PoGa2Se4 (space group I4/m) by DD-RSH-CAM → computed direct band gap 2.633 eV
La2PdCu (space group P4/mmm) by PBEsol → elastic stiffness constant C13 54.86 GPa, elastic stiffness constant C33 80.12 GPa, elastic stiffness constant C44 13.02 GPa, ν (Hill average) 0.398, longitudinal acoustic velocity (polycrystalline average) 3.264 km s⁻¹, S-wave velocity of the polycrystalline material 1.344 km s⁻¹
Pd2AuAl (space group P4/mmm) by PET-OMat-S (machine-learned potential) → B0 146 GPa
YCo2SiSb (space group I4mm) by HSE06 → density of states within about 0.2 eV of the Fermi energy 0.352 states/eV per atom, spin polarisation in the vicinity of the Fermi level -42.32 %, maximum site-projected spin moment 1.646 μ_B
Mg3La3Zn2Al (space group P-62m) by MS0 → volume per atom 25.2 Å3/atom
Ta2MoSe4Te2 (space group P3m1), -3.6% uniaxial strain along [11-20], other dimensions held by rVV10 → average nearest-neighbor distance 2.657 angstrom, distance from tantalum to the closest atom in its first coordination shell 2.616 angstrom, maximum first-shell bond length around tantalum 2.643 angstrom
Lu2AsO2 (space group I4/mmm) by LDA → computed bandgap energy 0.00 eV
BaSe3 (space group Aea2) by PBEsol → volume per atom 30.6 Å3/atom; vs experiment: BaSe3 (P-421m): volume = 28.15 Å³/atom (diffraction)
Pb4Se3Te (space group Imm2) by GW (G₀W₀@HSE06) → computed bandgap energy 1.57 eV
YCu4Ga2 (space group I4/mmm) by PET-OMat-S (machine-learned potential) → ΔEf -0.27 eV atom⁻¹
Ba2GaSn (space group Amm2) by r2SCAN → volume per atom 38.1 Å3/atom
La4Au3Zn (space group P4/mmm), at 8 GPa by PET-OMat-S (machine-learned potential) → lowest optical-branch frequency at the BZ center (negative for an imaginary mode) 37.80 cm⁻¹
CoPtSi (space group F-43m) by LDA → density of states within about 0.2 eV of the Fermi energy 0.473 states/eV per atom, avg. Fermi velocity vF 6.089 10⁵ m/s, shear modulus (VRH average) 82.17 GPa, Young's modulus E in the Hill approximation 221.0 GPa, elastic stiffness constant C11 401.2 GPa, elastic stiffness constant C12 155.9 GPa
Pd2CdCu3 (space group P4/mmm) by PBEsol → density of states within about 0.2 eV of the Fermi energy 0.288 states/eV per atom, intraband plasma frequency ωp (isotropic average) 6.090 eV, intraband plasma frequency ωp (E ∥ ab) 6.356 eV, Drude plasma frequency for light polarized along c 5.521 eV, direction-averaged ρλ 11.09 10⁻¹⁶ Ω m², in-plane ρλ product 10.03 10⁻¹⁶ Ω m²
V2Ru3 (space group I4/mmm) by PET-OMat-S (machine-learned potential) → volume per atom 13.9 Å3/atom
tetragonal CHN (space group I4mm), at 6 GPa by rVV10 → lowest optical-branch frequency at the BZ center (negative for an imaginary mode) 316.7 cm⁻¹
MgAl2TiO6 (space group R3) by rigid-ion Morse (force field) → lowest optical-branch frequency at the BZ center (negative for an imaginary mode) 225.8 cm⁻¹
ZnTa2O6 (space group Imm2) by GAM → ΔEf -2.12 eV atom⁻¹
MgSb2O6 (space group P-31m) by r2SCAN+D3(BJ)-ATM → volume per atom 11.6 Å3/atom; vs experiment: MgSb2O6 (P42/mnm): volume = 10.97 Å³/atom (diffraction)
CdHg3STe3 (space group Amm2), +0.8% biaxial strain in the (001) plane by GAM → computed bandgap energy 0.00 eV
HfNb2Al (space group P4/mmm) by HSE06 → B0 136 GPa
Zr2InS (space group R3m) by SOGGA11 → volume per atom 21.4 Å3/atom
LiSb3O4Cl2 (space group Amm2), +3% biaxial strain in the (100) plane, other dimensions held by r2SCAN (remark: without LO-TO splitting) → maximum zone-center phonon frequency (no LO-TO splitting) 567 cm⁻¹
Ti2Cu2C (space group R-3m), on the lattice of Ti2Au2C by HSE12s+SOC → density of states within about 0.2 eV of the Fermi energy 0.389 states/eV per atom